Computed values

compound & symmetry & system & experiment & theory & volume [Å³ per atom] \\
\hline
NbMoSe3S & #156 & - & - & PBE+D3(BJ) & 19.8 \\
GeTiO3 & #99 & - & - & PBE & 13.3 \\
tetragonal GeO2 & - & -0.8% [100] uniaxial strain & unstrained GeO2 (P42/mnm): volume = 9.23 Å³/atom (diffraction) & PBE & 9.7 \\
Cu2InAlSe4 & #164 & +0.75% [11-20] uniaxial strain & - & LDA & 23.3 \\